Computed values

## ZrTi2V6 in C2/m, no. 12, at 15 GPa
DFT (r2SCAN) results
calculated band-gap energy: 0.00 eV

## Ca2HfFeO6 in Fm-3m, no. 225, on the lattice of Ba2HfFeO6
rMS-RPBEl results
calculated band-gap energy: 0.00 eV

## Ga4Al2As3Sb3 in P3m1, +3% biaxial strain in the (0001) plane
DFT (r2SCAN) results
remark: doubtful: the gap is so narrow that the bands may be crossed or inverted
calculated band-gap energy: 0.02 eV

## Hf2MoSiC4 in P3m1, no. 156, P3m1 order with 20% unlike pairs
SOGGA11 results
calculated band-gap energy: 0.00 eV

## CsBrF6 in R-3m, no. 166
RS-DDH results
calculated band-gap energy: 7.05 eV

## Nb4TaC5 in I4/m, on the lattice of Hf4TaC5
hybrid DFT (HSE06) results
calculated band-gap energy: 0.00 eV

## HgMg3S3Te in R3m, no. 160
DFT (r2SCAN) results
calculated band-gap energy: 0.65 eV

## Zr6GeSb2 in P-6, no. 174
DFT (r2SCAN) results
calculated band-gap energy: 0.00 eV

## Li4CuCl5 in R3m
vdW-DF-C09 results
calculated band-gap energy: 2.17 eV

## H4PbNCl3 in R3, no. 146
DSH results
calculated band-gap energy: 4.60 eV

## InSiS3 in P-31m, no. 162, +3% uniaxial strain along [1-100]
SCAN results
calculated band-gap energy: 1.60 eV

## HfVSe3Te in P3m1, no. 156, on the lattice of HfTaSe3Te
hybrid DFT (HSE06) results
calculated band-gap energy: 0.00 eV

## metacinnabar (HgS)
DFT (r2SCAN) results
calculated band-gap energy: 0.00 eV
measured: HgS (F-43m): optical gap 0.54 eV (film, absorption edge from transmission and reflection)

## W2MoVTe8 in P3m1, no. 156, -1.5% biaxial strain in the (0001) plane
rev-vdW-DF2 results
calculated band-gap energy: 0.00 eV

## InBN2 in P3m1, no. 156
r2SCAN+rVV10 results
calculated band-gap energy: 0.00 eV

## TaNb4P5 in R-3m, no. 166, at 6 GPa
DFT-PBEsol results
calculated band-gap energy: 0.00 eV

## WTaRe2Te8 in Imm2
DFT (LDA) results
calculated band-gap energy: 0.00 eV

## LiCaCl3 in Cmc21, no. 36
HSE06+D3(BJ) results
calculated band-gap energy: 6.89 eV

## HfO2 in Pmn21, no. 31, +1.12% shear strain between [100] and [010]
hybrid DFT (HSE06) results
remark: doubtful: the k-points may have missed a band edge, or a crossing of bands
calculated band-gap energy: 5.48 eV
measured: HfO2 (phase not stated): band gap 6.0 eV (gate dielectric)

## FeIr2Zn in R-3m, spins parallel
AM05 results
calculated band-gap energy: 0.00 eV

## In4Al2P3Sb2As in R3
vdW-DF2 results
calculated band-gap energy: 0.00 eV

## GeSi8C in R3m, no. 160, on the lattice of SnSi8C
rVV10 results
calculated band-gap energy: 0.00 eV

## Nb2AlW12 in I4/m, no. 87
hybrid DFT (HSE06) results
calculated band-gap energy: 0.00 eV

## Ti3Co2Si3 in Cmcm
DFT-PBEsol results
calculated band-gap energy: 0.00 eV

## epsilon-InSe
evGW0@r2SCAN results
calculated band-gap energy: 1.46 eV
measured: band gap 1.31 eV (4 K, near-band-edge photoluminescence peak)

## Y5Ti3N8 in R-3m, no. 166, +1.6% uniaxial strain along [1-100], other dimensions held
HISS results
calculated band-gap energy: 0.00 eV

## Pb2CdS3 in I4/mmm, +1% biaxial strain in the (110) plane
DFT (LDA) results
calculated band-gap energy: 0.00 eV

## MnIr3O8 in R-3m, no. 166
hybrid DFT (HSE06) results
calculated band-gap energy: 0.00 eV

## Ti4AgAl5 in P4/mmm, no. 123, +2.4% uniaxial strain along [001], other dimensions held
DFT (r2SCAN) results
calculated band-gap energy: 0.00 eV

## In5As4Sb in R-3m, no. 166
DFT (r2SCAN) results
calculated band-gap energy: 0.00 eV

## Hf2TiNi4Ge4 in Immm, no. 71, +1.6% uniaxial strain along [010], other dimensions held
hybrid DFT (HSE06) results
calculated band-gap energy: 0.00 eV

## AgAuZnSiTe4 in I-4, no. 82
CAM-B3LYP results
calculated band-gap energy: 2.93 eV